compound & space group & case & method & result & experiment \\
\hline
HfGeO4 & Cmmm & -2.4% biaxial strain in the (100) plane & DFT-HSE06 & lattice parameter along the a axis 6.553 Å; cell length b 6.456 Å; c lattice constant 2.967 Å; D_calc 8.339 g/cm^3; average nearest-neighbor distance 1.917 Å; min. O–1NN distance 1.891 Å & - \\
titanium tantalum carbide (Ti4TaC5) & I4/m, no. 87 & under 15 GPa & DFT-r2SCAN & lattice parameter along the a axis 6.777 Å; c lattice constant 4.290 Å; D_calc 7.290 g/cm^3; average nearest-neighbor distance 2.126 Å; min. Ti–1NN distance 2.121 Å; largest Ti–ligand distance in the first coordination shell 2.152 Å & - \\
W2NbGe2Si4 & Fmm2, no. 42 & - & DFT-r2SCAN & lattice parameter along the a axis 4.631 Å; cell length b 8.036 Å; c lattice constant 13.87 Å; D_calc 9.244 g/cm^3; average nearest-neighbor distance 2.639 Å & - \\
carbon disulfide (CS2) & Cmce, no. 64 & under 2 GPa & HSE06+D3 & lattice parameter along the a axis 5.967 Å; cell length b 5.196 Å; c lattice constant 8.864 Å; D_calc 1.840 g/cm^3; average nearest-neighbor distance 1.540 Å; min. C–1NN distance 1.540 Å & CS2 (Cmce): a = 6.344, b = 5.524, c = 8.997 Å (single crystal, 143 K, single-crystal X-ray diffraction, on the paper's own axes); CS2 (Cmce) at ambient pressure: density 1.554 g/cm³ \\